First-principles data

When Y2ScAlN4 (I4/mmm) is calculated with mBJ, the hole conductivity effective mass (directional harmonic mean) is 0.425 m_0.
Experimentally, BaZrO3 (Pm-3m) has a volume of 14.73 Å³/atom (diffraction). When cubic BaZrO3 (Pm-3m) is calculated with AM05, the volume is 15 A^3/atom.